{"compound": "zirconium titanium nitride Zr₅TiN₆", "space_group": "C2/m, No. 12", "system": "uniaxial [001] strain of +4.5%, laterally clamped", "method": "DFT (LDA)", "density of states N(E) averaged over approximately EF ± 0.4 eV [states/eV per atom]": 0.361, "strain energy Es [meV/atom]": 32.20, "uniaxial stress (+ tensile, − compressive) [GPa]": 19.51}
{"compound": "NbWV2O8", "space_group": "P2/m", "system": "+1% uniaxial strain along [100]", "method": "revPBE", "density of states N(E) averaged over approximately EF ± 0.4 eV [states/eV per atom]": 0.479, "spin polarization ratio near the Fermi energy [%]": 73.90, "highest spin moment of any atom [Bohr magnetons]": 1.666}
{"compound": "bcc barium", "measured": "shear modulus 4.86 GPa (A2, 298 K), Young's modulus 12.7 GPa (293 K, low reliability), C11 12.6 GPa (single crystal), C12 8 GPa (single crystal), C44 9.5 GPa (single crystal)", "method": "DFT (r2SCAN)", "density of states N(E) averaged over approximately EF ± 0.4 eV [states/eV per atom]": 1.423, "G_Hill [GPa]": 6.14, "Hill-averaged Young's modulus [GPa]": 14.89, "elastic modulus C11 [GPa]": 13.00, "elastic modulus C12 [GPa]": 6.43, "elastic modulus C44 [GPa]": 9.33}
{"compound": "molybdenum antimonide MoSb₂", "space_group": "Pnnm, No. 58", "system": "same cell size and shape as CrSb₂", "method": "LAK", "density of states N(E) averaged over approximately EF ± 0.4 eV [states/eV per atom]": 0.644}
{"compound": "intermetallic HfMgZn₄", "space_group": "Pmma, No. 51", "system": "(001) biaxial strain, ε = +1.5%", "method": "vdW-DF-cx", "density of states N(E) averaged over approximately EF ± 0.4 eV [states/eV per atom]": 0.492}
{"compound": "nickel sulfide Ni₅S₈", "space_group": "C2/m, No. 12", "method": "DFT-PBEsol", "density of states N(E) averaged over approximately EF ± 0.4 eV [states/eV per atom]": 0.577}
{"compound": "Ca3LaGe8", "space_group": "P-4m2", "system": "-0.5% biaxial strain in the (100) plane", "method": "DFT (r2SCAN)", "density of states N(E) averaged over approximately EF ± 0.4 eV [states/eV per atom]": 0.284, "strain energy Es [meV/atom]": 0.332, "average in-plane stress (σxx + σyy)/2 (tensile > 0) [GPa]": -0.507}
{"compound": "MnB₂ (manganese diboride)", "space_group": "P6/mmm, No. 191", "system": "(0001) plane strained biaxially by +2.25%, remaining dimensions unchanged", "measured": "unstrained MnB2 (P6/mmm): ordered moment 2.6 μB (for Mn, by neutron diffraction)", "method": "AM05", "density of states N(E) averaged over approximately EF ± 0.4 eV [states/eV per atom]": 0.266, "highest spin moment of any atom [Bohr magnetons]": 2.289}
{"compound": "ordered Sn₀.₂₅Si₁.₇₅C", "space_group": "P3m1, No. 156", "method": "GFN1-xTB (tight binding)", "density of states N(E) averaged over approximately EF ± 0.4 eV [states/eV per atom]": 0.222}
{"compound": "Co₂Ge (dicobalt germanide)", "space_group": "Pnma, No. 62", "method": "PW91", "density of states N(E) averaged over approximately EF ± 0.4 eV [states/eV per atom]": 1.014, "spin polarization ratio near the Fermi energy [%]": -18.54, "highest spin moment of any atom [Bohr magnetons]": 0.599}
{"compound": "titanium aluminum carbide 312 MAX phase", "method": "WC", "density of states N(E) averaged over approximately EF ± 0.4 eV [states/eV per atom]": 0.322}
{"compound": "VS (vanadium monosulfide)", "space_group": "Cmcm, No. 63", "method": "DFT-PBE", "density of states N(E) averaged over approximately EF ± 0.4 eV [states/eV per atom]": 0.736}
{"compound": "MoC", "space_group": "P63/mmc", "system": "at 10 GPa", "method": "DFT (LDA)", "density of states N(E) averaged over approximately EF ± 0.4 eV [states/eV per atom]": 0.331}
{"compound": "hafnium tantalum aluminum carbide HfTa₈AlC₆", "space_group": "P-6m2, No. 187", "method": "DFT-PBEsol", "density of states N(E) averaged over approximately EF ± 0.4 eV [states/eV per atom]": 0.404}
{"compound": "intermetallic RbAu₄In₂", "space_group": "I4/mcm, No. 140", "system": "ε_[001] = +0.8%, uniaxial", "method": "DFT-PBEsol", "density of states N(E) averaged over approximately EF ± 0.4 eV [states/eV per atom]": 0.361, "strain energy Es [meV/atom]": 0.508, "uniaxial stress (+ tensile, − compressive) [GPa]": 0.648}
{"compound": "ordered VTa₀.₅Nb₀.₅O₄", "space_group": "Pm, No. 6", "system": "spin-restricted", "method": "vdW-DF-C09", "density of states N(E) averaged over approximately EF ± 0.4 eV [states/eV per atom]": 0.700}